Computed values

Q: What does MS2 give for V6CrMo3 [Amm2, no. 38]?
A: The average DOS within approximately ±0.4 eV of the Fermi level is 1.104 states/eV per atom.

Q: What does DFT-PBEsol give for Cu2HgSnS2Se2 [C2, no. 5]?
A: The formation energy is -0.30 eV/atom.

Task: estimate the vdW-DF2 result for LaCuOTe [P4/nmm, no. 129] (remark: without LO-TO splitting).
Answer: highest-frequency Γ mode without LO–TO splitting 381 cm⁻¹

Q: What does HISS give for SiSe2 [Ibam, no. 72] (remark: without LO-TO splitting)?
A: The highest-frequency Γ mode without LO–TO splitting is 523 cm⁻¹.
Measurements on SiSe2 (bulk chain structure of edge-sharing tetrahedra, Ibam) find a highest zone-centre phonon of 515 cm⁻¹ (Raman).

Q: What does DFT-PBEsol give for Na3Ba2CaP2Sb [Amm2, no. 38]?
A: The electron effective mass m* is 0.35 m_0.

Task: estimate the DFT-PBEsol result for HgPbSn2Te4 [P2/m, no. 10].
Answer: bulk modulus B 47 GPa

Task: estimate the HSE06+D3 result for hcp Ar (at 2 GPa).
Answer: volume strain εV -27.28 %

Q: What does DFT-r2SCAN give for La2Cu [Pnnm, no. 58]?
A: The formation energy is 0.09 eV/atom.